Simulation summary

[r2SCAN+rVV10] AgC2N3 [P2_1/m], (001) surface plane: surface energy per unit area = 0.19 J/m^2
[r2SCAN, for the best-conducting or the mean polarisation] In4Ca3O8 [I4/mmm]: energy ħω_pl of the lowest plasma resonance (highest-conductivity or mean polarisation) = 2.03 eV
[DFT (r2SCAN)] In2ZnSiAs4 [I-4], carriers: electrons, per-atom: 0.1 (remark: the doped crystal may be unstable): T_c at 0.1 e/atom electron doping (r2SCAN) = 3.9 K, T_c (anisotropic, r2SCAN, 0.1 e⁻/atom doping) = 4.1 K, e-ph coupling parameter for 0.1 excess electrons per atom using the r²SCAN functional = 0.73, logarithmic average phonon frequency ω_log at a doping of 0.1 electrons per atom in r2SCAN = 9.9 meV
[DFT (r2SCAN)] NiZn4S5 [C2]: mass per unit volume = 4.15 g/cc, decomposition energy (negative if stable) = 46 meV per atom, cohesive energy E_c = 3.37 eV atom⁻¹
[Boltzmann equation in PET-MAD, on a structure that the potential relaxed and DFT didn't] V2MgO6 [C2/m], temperature: 300: fractional contribution of the wave-like channel to κ_ph at room temperature from the BTE using a machine-learning potential (MLP) = 12.51 %, τ_4ph⁻¹/τ_tot⁻¹ for heat-carrying phonons at room temperature (machine-learned potential, Boltzmann equation) = 9.3 %, MLIP-BTE mean free path Λ_50 at 50% thermal conductivity accumulation at room temperature = 4.7 nm, lattice thermal conductivity κ_a at room temperature (Boltzmann transport, ML potential) = 4.07 W/(m·K), BTE-calculated LTC along the b axis at room temperature using a machine-learning force field (MLFF) = 6.14 W/(m·K), κ_L along c at room temperature (MLIP-BTE) = 3.81 W/(m·K)
[DFT (r2SCAN)] Ac2Te3S2 [C2]: G = 13 GPa, elastic modulus (E) = 35 GPa
[r2SCAN, at 300 K with vibrations] B27 FeB: V(300 K) from r2SCAN with phonon contributions = 8.23 Å3/atom [observed: volume 8.23 Å³/atom (300 K, diffraction)]
[hybrid DFT (HSE06)] PbBi2MgTi2O9 [Cm]: calculated direct band gap = 4.12 eV, calculated fundamental gap including spin–orbit effects = 2.94 eV, mass per unit volume = 7.23 g/cc, decomposition energy (negative if stable) = 27 meV per atom
[hybrid DFT (HSE06)] Ta3CsO8 [Cmcm]: total magnetic moment per atom = 0.00 Bohr magnetons per atom
[HSE06, with r2SCAN's spin-orbit correction] SnMgN2 [P-4m2], wavelength: 470, thickness: 500, diameter: 20, bias: 1.2, gap: HSE06, bands: semilocal, hole mobility: 51 (remark: with an input set by hand): calculated photodiode E_g = 2.03 eV
[r2SCAN+U] V3HfO9 [Cc]: mass per unit volume = 3.61 g/cc, decomposition energy (negative if stable) = 51 meV per atom
[DFT (r2SCAN)] AgSm3SiSe3S4 [P6_3]: mass per unit volume = 5.78 g/cc, decomposition energy (negative if stable) = -15 meV per atom
[DFT (r2SCAN)] TiRb2Cs2O4 [P-1]: bulk modulus K = 28 GPa
[hybrid DFT (HSE06)] HfSiOTe3 [Cmmm]: calculated direct band gap = 1.18 eV
[Boltzmann equation in r2SCAN+rVV10] ZnCu2GeTe4 [Pc], temperature: 300: directionally averaged lattice thermal conductivity κ_L at room temperature from the r2SCAN phonon BTE = 8.12 W/(m·K), lowest principal lattice thermal conductivity at room temperature from the phonon Boltzmann equation with r2SCAN force constants = 7.72 W/(m·K), r2SCAN Boltzmann-transport lattice thermal conductivity anisotropy (highest/lowest direction) at room temperature = 1.10, average frequency-normalised phonon linewidth at room temperature (Boltzmann transport, r2SCAN) = 1.16 %, r2SCAN BTE coherent share of κ_lat at room temperature = 1.47 % [observed: ZnCu2GeTe4 (I-4): thermal conductivity 3.8 W/(m K) (295 K, less the electrons' part, lattice part)]
[r2SCAN+rVV10] Tl5VO5 [I-4]: mass per unit volume = 8.16 g/cc, decomposition energy (negative if stable) = 91 meV per atom, cohesive energy E_c = 4.14 eV atom⁻¹
[hybrid DFT (HSE06)] ordered Mg0.8Zn0.2S [P3m1]: calculated band-gap energy = 2.61 eV
[DFT (r2SCAN)] BeB2ON2 [Cmc2_1]: atomic volume = 6.3 Å3/atom
[DFT (r2SCAN)] Fe3Ti [Fm-3m]: largest atomic magnetic moment = 2.70 μB, μ_0M_s = 1.27 T, spin polarization ratio at the Fermi energy (absolute value) = 50 %
[DFT (r2SCAN)] Hf3B4N [R-3m]: bulk modulus K = 261 GPa
[DFT (r2SCAN)] Cu3Ge [P6_3cm]: total magnetic moment per atom = 0.00 Bohr magnetons per atom
[DFT (r2SCAN)] TaTi3Mg4N8 [R-3m]: total magnetic moment per atom = 0.00 Bohr magnetons per atom
[DFT (r2SCAN)] MgLi3GeP3 [C222_1], (021) surface plane: surface energy per unit area = 0.64 J/m^2
[strained cells' stresses (r2SCAN)] Zn13Sb10 [C2], temperature: 600, bands: hse06, carriers: holes, doping: 19: longitudinal modulus C_L as entered in AMSET = 99 GPa
[DFT (r2SCAN)] MgSiAs2 [C222]: atomic volume = 23.3 Å3/atom
[DFT (r2SCAN)] ZrHfScN3 [I4mm]: mass per unit volume = 8.47 g/cc, decomposition energy (negative if stable) = 19 meV per atom, cohesive energy E_c = 7.12 eV atom⁻¹, DOS(E_F) = 0.23 per eV per atom
[hybrid DFT (HSE06)] Mg6Ge2C3 [C2/m]: ΔE_f = -0.02 eV atom⁻¹
[hybrid DFT (HSE06)] Al6Yb2SrBa6O18 [Pnnm]: calculated direct band gap = 1.80 eV
[hybrid DFT (HSE06)] AlScO3 perovskite [Pnma]: calculated direct band gap = 6.74 eV
[HSE06 with spin-orbit coupling where it matters, over all directions] Mg2CdAs2 [Fdd2], carriers: both: average electron effective mass = 0.10 m₀
[DFT (r2SCAN)] ordered Mg0.75Zn0.25O [Pm-3m], (110) surface plane: surface energy per unit area = 1.61 J/m^2
[hybrid DFT (HSE06)] Cd2MgAs2 [P-3m1], carriers: holes: hole mass m_h along the lowest-mass direction with the HSE06 hybrid functional = 0.36 m₀, maximum effective mass of holes over all directions with the HSE06 hybrid functional = 1.06 m₀, hole density-of-states effective mass (HSE06) = 1.74 m₀, assured HSE06 hole DOS effective mass = 1.74 m₀, valence-band N_v*K* at the HSE06 level = 4.5, assured HSE06 complexity factor for holes = 4.5